Computed values

According to PBEsol, K2LaYO4 (P2/m) has a cell volume per atom of 17.0 Å³ per atom.

At the PBEsol level, LaLuRu2O6 (R3) shows a cell volume per atom of 12.6 Å³ per atom.

At the rVV10 level, C₆H₅BrN₂ (No. 2) (under 4 GPa pressure) shows a cell volume per atom of 9.9 Å³ per atom.

At the r2SCAN+rVV10 level, rutile SnO2 (P42/mnm) shows a cell volume per atom of 12.0 Å³ per atom. In the lab, SnO2 (P42/mnm) shows a volume of 11.91 Å³/atom (diffraction).

At the mBEEF level, Mg₂SeS (No. 115) (-2% [100] uniaxial strain) shows a cell volume per atom of 24.1 Å³ per atom.

At the MACE-MPA-0+D3(BJ) (machine-learned potential) level, Ga5Al3Te3Se5 (P3m1) shows a cell volume per atom of 26.5 Å³ per atom.

At the MACE-MPA-0 (machine-learned potential) level, HgIn2PbI3Cl (P-1) (P1 order with 47% unlike pairs) shows a cell volume per atom of 39.6 Å³ per atom.

At the HSE06 level, Na₂BeGeP₂ (No. 156) shows a cell volume per atom of 19.6 Å³ per atom.